- zinc telluride (ZnTe): r2SCAN meta-GGA volume 28.6 Å³ per atom; vs experiment: volume = 28.22 Å³/atom (diffraction)
- Sc3PdCu8 [P3m1]: r2SCAN meta-GGA resistivity at 300 K of a square wire 8 nm wide in r2SCAN, with any correction for spin-orbit coupling 47.8 μΩ cm, Drude lifetime of the electrons at 300 K in r2SCAN, with any correction for spin-orbit coupling 12.5 fs, phonon-limited resistivity at 77 K by Ziman's formula in r2SCAN, with any correction for spin-orbit coupling 6.03 μΩ cm, plasma energy in r2SCAN, with any correction for spin-orbit coupling 3.13 eV, rise of the phonon-limited resistivity with temperature at 300 K 0.364 % per K, ratio of the highest to the lowest resistivity by direction in r2SCAN, with any correction for spin-orbit coupling 1.57
- monoclinic Rh5Pt2 [C2/m, No. 12], spin-orbit: if heavy: the Boltzmann equation for a metal (on r2SCAN's electron-phonon coupling, with PBEsol's spin-orbit correction) phonon-limited resistivity at 300 K in r2SCAN, with any correction for spin-orbit coupling 10.98 μΩ cm, phonon-limited resistivity at 300 K along the best direction 10.29 μΩ cm, ratio of the highest to the lowest resistivity by direction 1.19, mean free path of electrons at 300 K in r2SCAN, with any correction for spin-orbit coupling 4.8 nm, Drude lifetime of the electrons at 300 K in r2SCAN, with any correction for spin-orbit coupling 9.6 fs, resistivity at 300 K of a square wire 8 nm wide in r2SCAN, with any correction for spin-orbit coupling 16.7 μΩ cm
- rhombohedral NaTaN2 [R-3m, No. 166]: HSE06 hybrid DFT volume 11.9 Å³ per atom
- orthorhombic Na2CaBi2Nb4O15 [Cmc2_1, No. 36]: r2SCAN meta-GGA shear modulus 61 GPa, Young's modulus 149 GPa
- cubic Cd3Ga2Ge3O12 [Ia-3d, No. 230]: r2SCAN meta-GGA volume 11.4 Å³ per atom
- Cd2TeSe [R3m]: r2SCAN+rVV10 bulk modulus 47 GPa
- cubic ordered Mg0.75Zn0.25S [P-43m, No. 215]: r2SCAN meta-GGA density 2.53 g/cm³, energy above competing phases 35 meV/atom, cohesive energy 3.77 eV/atom
- TiVN2 [R-3m]: r2SCAN meta-GGA formation energy -1.62 eV per atom
- trigonal GaSiO3 [P-31m, No. 162]: HSE06 hybrid DFT theoretical least direct gap 5.44 eV
- calcium oxide (CaO): r2SCAN0 theoretical band gap 6.43 eV; vs experiment: band gap = 7.09 eV (rock-salt)
- monoclinic CuHgInTe3 [Cm, No. 8]: r2SCAN meta-GGA free path beyond which half of the heat is carried at 300 K by the Boltzmann equation in r2SCAN 87.1 nm, share of the heat-carrying phonons' scattering that is by four-phonon collisions at 300 K by the Boltzmann equation in r2SCAN 24.5 %
- monoclinic SrGaTaO5 [C2/c, No. 15]: HSE06 hybrid DFT theoretical least direct gap 5.31 eV
- orthorhombic Pb7GeO16 [Immm, No. 71]: r2SCAN meta-GGA free path beyond which half of the heat is carried at 300 K by the Boltzmann equation in r2SCAN 20.7 nm, share of the heat-carrying phonons' scattering that is by four-phonon collisions at 300 K by the Boltzmann equation in r2SCAN 12.0 %
- rhombohedral thallium hexafluoroantimonate (TlSbF6) [R-3m, No. 166]: HSE06 hybrid DFT theoretical band gap 5.39 eV
- tetragonal AgAlSiTe4 [I-4, No. 82]: TASK theoretical excess of the least direct gap over the band gap in TASK 0.53 eV